First-principles data

Crystal, Space group, System, Functional, Remark, top zone-centre optical mode [1/cm], experimental value
Mg₁₀AlBi, C2, -, SevenNet-0 (machine-learned potential), without LO-TO splitting, 214, -
hexagonal delafossite YCuO₂, -, -, PBEsol, without LO-TO splitting, 730, -
NaMgGa₈, C2/m, -, PET-MAD-S 1.6 (machine-learned potential), without LO-TO splitting, 254, -
InAlN₂, R3̄m, constrained to the ScAlN₂ lattice, PBE, without LO-TO splitting, 654, -
GeSe, -, "2D form, uniaxially strained by +4.8% along a shortest lattice vector", PBEsol, without LO-TO splitting, 245, -
Ge₃SiO₈, C2, -, PBE, without LO-TO splitting, 1028, -
WMo₂, P3̄m1, "+3.6% biaxial strain in (0001), no Poisson relaxation", PET-OMat-S (machine-learned potential), without LO-TO splitting, 195, -
PbFCl-type BaHCl, -, -, RPBE, without LO-TO splitting, 832, -
LaH₂F, P6/mmm, "uniaxial strain ∥ [112̄0]: +1.6%, transverse dimensions constant", PBEsol, without LO-TO splitting, 1104, -
Cu₃Mg₂CdSb₄, P4̄2m, -, PET-OMat-S (machine-learned potential), without LO-TO splitting, 220, -
TaMo, Cmmm, "+2.25% biaxial strain in (100), no Poisson relaxation", PET-OMat-S (machine-learned potential), without LO-TO splitting, 181, -
Pb₃SeTe₂, P3̄m1, -, MACE-MPA-0 (machine-learned potential), without LO-TO splitting, 154, -
CdCuW₂O₈, P2, -, PET-OMAD-S (machine-learned potential), without LO-TO splitting, 854, -
LiZnC₁₂, P6/mmm, -, PBEsol, without LO-TO splitting, 1412, -
FePtNi, Imm2, -, EAM (force field), without LO-TO splitting, 259, -
ScCu₂GaO₄, P3̄m1, -, PBEsol, without LO-TO splitting, 744, -
zincblende GaN, -, -, LDA, without LO-TO splitting, 552, highest zone-centre phonon = 552 cm⁻¹
ZrV₂N₃, C2/m, -, MACE-MPA-0 (machine-learned potential), without LO-TO splitting, 529, -
MnFe3, C2/m, -, PET-OMat-S (machine-learned potential), without LO-TO splitting, 249, -
W6GaAl, Pm-3, -, MACE-MPA-0 (machine-learned potential), without LO-TO splitting, 344, -
α-Zr, P6₃/mmc, "(0001) biaxial strain, ε = -2.4%", PET-MAD-S 1.6 (machine-learned potential), without LO-TO splitting, 152, -
TiCl₄, P2/c, -, PBE+D3(BJ), without LO-TO splitting, 442, -
Se, P3₁21, -, PBE+D3(BJ), without LO-TO splitting, 203, highest zone-centre phonon = 237 cm⁻¹ (Raman-active A1 mode)
orthorhombic tridymite (SiO2), C2221, -0.8% uniaxial strain along [100], PBE, without LO-TO splitting, 1215, "unstrained SiO2 (rutile (stishovite), P42/mnm): highest zone-centre phonon = 967 cm⁻¹ (Raman scattering)"